First-principles data

## CuV2O6 [P-1], +0.5% uniaxial strain along [001]
r²SCAN results
remark: without LO-TO splitting
ω<sub>max</sub>(Γ): 961 cm^-1

## Pt<sub>3</sub>Cd [Pm-3m]
LDA results
remark: without LO-TO splitting
ω<sub>max</sub>(Γ): 199 cm^-1

## Cs2MgI2Cl2 [I4/mmm]
LDA results
remark: without LO-TO splitting
ω<sub>max</sub>(Γ): 225 cm^-1

## MgZr3As [Pm-3m]
GGA-PBEsol results
remark: without LO-TO splitting
ω<sub>max</sub>(Γ): 393 cm^-1

## LaY<sub>4</sub>Cu [P4/mmm]
SevenNet-0 (machine-learned potential) results
remark: without LO-TO splitting
ω<sub>max</sub>(Γ): 137 cm^-1

## ZnNbF<sub>6</sub> [P312]
LDA results
remark: without LO-TO splitting
ω<sub>max</sub>(Γ): 628 cm^-1

## BeZnS<sub>2</sub> [Pmn2<sub>1</sub>]
r²SCAN results
remark: without LO-TO splitting
ω<sub>max</sub>(Γ): 584 cm^-1

## zirconium(III) nitride [P-62m]
GGA-PBEsol results
remark: without LO-TO splitting
ω<sub>max</sub>(Γ): 676 cm^-1

## VW<sub>2</sub> [I4/mmm]
BEEF-vdW results
remark: without LO-TO splitting
ω<sub>max</sub>(Γ): 304 cm^-1

## strontium thioaluminate [I422], ε<sub>biax</sub> = +1.6% in the (110) plane, all other strains zero
GGA-PBEsol results
remark: without LO-TO splitting
ω<sub>max</sub>(Γ): 493 cm^-1

## BaSWO<sub>6</sub> [P3]
PET-OMAD-S+D3(BJ) (machine-learned potential) results
remark: without LO-TO splitting
ω<sub>max</sub>(Γ): 977 cm^-1

## SrCu<sub>2</sub>O<sub>2</sub> [I4<sub>1</sub>/amd]
r²SCAN results
remark: without LO-TO splitting
ω<sub>max</sub>(Γ): 614 cm^-1

## TaNbCo<sub>4</sub>Al<sub>6</sub> [I4/mmm]
r²SCAN results
remark: without LO-TO splitting
ω<sub>max</sub>(Γ): 408 cm^-1

## RbCuSeTe2 [C2/c], on the lattice of RbAuSeTe2
GGA-PBEsol results
remark: without LO-TO splitting
ω<sub>max</sub>(Γ): 215 cm^-1

## KInC2O6 [R-3], +1.6% biaxial strain in the (0001) plane
r²SCAN+D3(BJ)-ATM results
remark: without LO-TO splitting
ω<sub>max</sub>(Γ): 1410 cm^-1

## Ba<sub>2</sub>ZrTiN<sub>4</sub> [I-4]
GGA-PBEsol results
remark: without LO-TO splitting
ω<sub>max</sub>(Γ): 805 cm^-1

## Fe<sub>4</sub>Ir [I4/m], under uniaxial strain of +3% in the [110] direction, other dimensions fixed
GGA-PBEsol results
remark: without LO-TO splitting
ω<sub>max</sub>(Γ): 291 cm^-1

## Co<sub>3</sub>PtN [Pm-3m], under biaxial strain of +1% in the (001) plane
SevenNet-0 (machine-learned potential) results
remark: without LO-TO splitting
ω<sub>max</sub>(Γ): 388 cm^-1

## Nb<sub>3</sub>CrC<sub>4</sub> [Pm-3m], under biaxial strain of +2% in the (001) plane
r²SCAN results
remark: without LO-TO splitting
ω<sub>max</sub>(Γ): 617 cm^-1

## TaMo<sub>3</sub> [Immm], strained +3% in shear between [010] and [001]
MACE-MPA-0 (machine-learned potential) results
remark: without LO-TO splitting
ω<sub>max</sub>(Γ): 242 cm^-1

## TlAu<sub>2</sub>Sb [R-3m]
GGA-PBEsol results
remark: without LO-TO splitting
ω<sub>max</sub>(Γ): 115 cm^-1

## AgCuIn<sub>2</sub>Te<sub>4</sub> [I-42m], under biaxial strain of +1% in the (001) plane
r²SCAN results
remark: without LO-TO splitting
ω<sub>max</sub>(Γ): 171 cm^-1

## tetragonal zircon BiVO4 [I41/amd], +0.8% uniaxial strain along [100]
HSE results
remark: without LO-TO splitting
ω<sub>max</sub>(Γ): 902 cm^-1
measured: unstrained BiVO4 (I41/amd): highest zone-centre phonon = 858 cm⁻¹ (Raman)

## B<sub>2</sub>PSb [R3m], +1.5% uniaxial strain parallel to [0001]
r²SCAN results
remark: without LO-TO splitting
ω<sub>max</sub>(Γ): 764 cm^-1